First-principles data

formula & space group & system & theory & volume [Å³ per atom] & lab value \\
\hline
InAuPd$_{4}$ & C2/m & under an applied pressure of 9 GPa & r2SCAN+SOC & 15 & - \\
In$_{2}$NAs & P$\bar{4}$m2 & - & DFT-LDA & 20 & - \\
Mo$_{2}$Ta & Cmcm & - & DFT (PBEsol) & 16 & - \\
NdCsO$_{2}$ & R$\bar{3}$m & under an applied pressure of 2 GPa & DFT (PBEsol) & 19 & NdCsO2 (P63/mmc) at ambient pressure: volume 20.03 Å³/atom (diffraction) \\